{"compound": "Ca4TeSF4", "space_group": "Cmmm", "system": "+2.4% strain along [010], no Poisson relaxation", "method": "B3PW91", "theoretical smallest direct gap [eV]": 3.976, "median energy of the optical transitions [eV]": 7.156}
{"compound": "chalcopyrite CdGeP2", "space_group": "I-42d", "method": "HSE06 hybrid DFT", "volume [Å³/atom]": 22.5, "expt.": "volume = 22.15 Å³/atom (diffraction)"}
{"compound": "Ga2B3N4As", "space_group": "Imm2", "system": "on the lattice of Al2B3N4As", "method": "rev-vdW-DF2", "density of states within about 0.2 eV of the Fermi level [states/eV per atom]": 0.141}
{"compound": "iron monostannide (FeSn)", "space_group": "P6/mmm", "method": "DFT (PBEsol)", "density [g/cm³]": 8.463, "mean distance to the nearest neighbour [Å]": 2.621, "lattice constant a [Å]": 5.209, "lattice constant c [Å]": 4.372, "mean distance from the Sn site to its 6 nearest neighbours [Å]": 2.637, "expt.": "a = 5.3, c = 4.449 Å (CoSn type (B35), X-ray diffraction)"}